Relaxed structures from a DFT study of Si (Fd-3m) with O on 1.56% of the Si sites (7.7×10²⁰ cm⁻³); periodic array of neutral dopants, at the undoped r2SCAN lattice

They can include metastable forms, forms that only their symmetry keeps from distorting, and reference structures, such as a clean host or a free molecule. Many lattices were held, and may come from another functional.

A doped cell (1 O and 63 Si atoms), relaxed in r2SCAN on the undoped crystal's lattice:
64
Lattice="10.8887 0 0 0 10.8887 0 0 0 10.8887" pbc="T T T"
Si 6.023 0.693 0.594
Si 3.415 3.301 0.594
Si 0.685 0.64 0.676
Si 8.844 3.387 0.667
Si 0.669 6.089 0.692
Si 6.109 6.122 0.667
Si 8.811 8.836 0.692
Si 3.362 8.851 0.676
Si 4.763 2.04 2.046
Si 10.226 2.042 2.023
Si 2.053 4.711 2.006
Si 7.495 4.773 2.021
Si 4.765 7.504 2.023
Si 10.202 7.48 2.047
Si 7.433 10.22 2.006
Si 2.024 10.19 2.074
Si 3.399 0.677 3.414
Si 8.862 0.679 3.388
Si 0.694 3.387 3.406
Si 6.136 3.414 3.386
Si 3.401 6.14 3.388
Si 8.846 6.124 3.404
Si 0.669 8.836 3.438
Si 6.109 8.861 3.406
Si 7.507 2.057 4.743
Si 4.779 4.785 4.743
Si 2.063 2.049 4.789
Si 10.228 4.773 4.755
Si 2.053 7.522 4.816
Si 7.495 7.506 4.755
Si 4.772 10.23 4.789
Si 10.244 10.22 4.816
Si 6.13 0.731 6.12
Si 3.453 3.407 6.12
Si 8.864 3.414 6.113
Si 0.694 6.122 6.14
Si 6.136 6.142 6.113
Si 8.844 8.861 6.14
Si 0.767 0.693 6.227
Si 3.415 8.933 6.227
Si 4.76 2.038 7.49
Si 10.203 2.04 7.487
Si 2.063 4.738 7.478
Si 7.507 4.785 7.471
Si 4.763 7.481 7.487
Si 10.226 7.504 7.485
Si 7.461 10.23 7.478
Si 2.145 10.311 7.751
Si 0.767 3.301 8.835
Si 6.13 3.407 8.797
Si 8.862 6.14 8.849
Si 6.023 8.933 8.835
Si 8.836 0.677 8.85
Si 3.399 6.114 8.85
Si 0.685 8.851 8.888
O 2.98 0.258 9.27
Si 2.145 1.776 10.105
Si 4.499 10.311 10.105
Si 7.461 2.049 10.187
Si 4.772 4.738 10.187
Si 10.244 4.711 10.196
Si 2.024 7.454 10.226
Si 7.433 7.522 10.196
Si 10.176 10.19 10.226

A doped cell (1 O and 63 Si atoms), relaxed in r2SCAN on the undoped crystal's lattice:
64
Lattice="10.8887 0 0 0 10.8887 0 0 0 10.8887" pbc="T T T"
Si 0.73 0.677 0.631
Si 6.076 0.684 0.631
Si 3.406 3.353 0.631
Si 3.399 8.896 0.631
Si 8.851 3.401 0.679
Si 0.682 6.121 0.679
Si 6.124 6.129 0.679
Si 8.843 8.848 0.679
Si 4.765 2.043 2.039
Si 10.231 2.038 2.019
Si 2.045 4.741 2.019
Si 7.486 4.764 2.042
Si 4.76 7.509 2.019
Si 10.208 7.485 2.042
Si 2.04 10.207 2.039
Si 7.463 10.212 2.019
Si 3.403 0.681 3.403
Si 8.847 0.681 3.403
Si 0.682 3.401 3.399
Si 6.124 3.401 3.407
Si 3.403 6.125 3.403
Si 8.847 6.125 3.403
Si 0.682 8.848 3.407
Si 6.124 8.848 3.399
Si 2.04 2.043 4.766
Si 7.463 2.038 4.786
Si 4.76 4.741 4.786
Si 10.208 4.764 4.763
Si 2.045 7.509 4.786
Si 7.486 7.485 4.763
Si 4.765 10.207 4.766
Si 10.231 10.212 4.786
Si 8.843 3.401 6.126
Si 0.682 6.129 6.126
Si 6.124 6.121 6.126
Si 8.851 8.848 6.126
Si 0.73 0.684 6.174
Si 6.076 0.677 6.174
Si 3.399 3.353 6.174
Si 3.406 8.896 6.174
Si 10.211 2.043 7.485
Si 7.463 4.741 7.489
Si 2.04 4.761 7.485
Si 4.765 7.489 7.485
Si 10.231 7.509 7.489
Si 7.483 10.207 7.485
Si 4.644 1.922 7.606
Si 2.161 10.328 7.606
O 3.403 0.681 8.847
Si 8.847 0.681 8.847
Si 0.73 3.353 8.844
Si 3.403 6.125 8.847
Si 8.847 6.125 8.847
Si 6.076 8.896 8.844
Si 6.076 3.353 8.85
Si 0.73 8.896 8.85
Si 2.161 1.922 10.088
Si 4.644 10.328 10.088
Si 7.483 2.043 10.209
Si 10.231 4.741 10.205
Si 4.765 4.761 10.209
Si 2.04 7.489 10.209
Si 7.463 7.509 10.205
Si 10.211 10.207 10.209

A doped cell (1 O and 63 Si atoms), relaxed in r2SCAN on the undoped crystal's lattice:
64
Lattice="10.8887 0 0 0 10.8887 0 0 0 10.8887" pbc="T T T"
Si 3.369 3.251 0.525
Si 3.44 8.942 0.586
Si 0.641 0.652 0.688
Si 6.161 0.698 0.676
Si 8.875 3.424 0.697
Si 0.71 6.132 0.68
Si 6.099 6.109 0.676
Si 8.817 8.819 0.709
Si 4.75 2.031 2.007
Si 2.066 4.705 1.978
Si 7.481 4.769 2.043
Si 4.757 7.518 2.01
Si 10.226 7.478 2.05
Si 2.059 10.214 2.02
Si 10.223 2.053 2.056
Si 7.477 10.199 2.062
Si 3.405 0.682 3.401
Si 8.851 0.683 3.401
Si 0.71 3.407 3.405
Si 6.098 3.402 3.382
Si 3.398 6.127 3.4
Si 8.847 6.127 3.402
Si 0.709 8.848 3.396
Si 6.098 8.852 3.419
Si 7.478 2.056 4.739
Si 10.224 10.203 4.746
Si 2.059 2.041 4.782
Si 4.757 4.738 4.79
Si 10.227 4.776 4.753
Si 7.481 7.486 4.759
Si 2.067 7.55 4.823
Si 4.75 10.223 4.796
Si 0.642 0.715 6.115
Si 6.161 0.669 6.126
Si 8.817 3.435 6.093
Si 0.71 6.124 6.121
Si 6.098 6.146 6.126
Si 8.875 8.831 6.104
Si 3.439 3.314 6.214
Si 3.369 9.003 6.278
Si 10.156 2.075 7.453
Si 2.058 4.747 7.487
Si 7.478 4.788 7.473
Si 4.75 7.522 7.497
Si 10.223 7.473 7.476
Si 7.531 10.191 7.464
Si 4.866 1.941 7.587
Si 1.911 10.419 7.693
O 2.366 0.681 8.849
Si 8.851 0.682 8.846
Si 0.642 3.414 8.813
Si 3.405 6.127 8.846
Si 8.852 6.127 8.845
Si 6.161 8.853 8.831
Si 6.161 3.402 8.86
Si 0.641 8.841 8.877
Si 1.911 1.836 9.999
Si 4.866 10.316 10.101
Si 7.531 2.064 10.226
Si 4.75 4.733 10.194
Si 10.224 4.782 10.215
Si 2.059 7.509 10.203
Si 7.478 7.466 10.217
Si 10.156 10.179 10.238
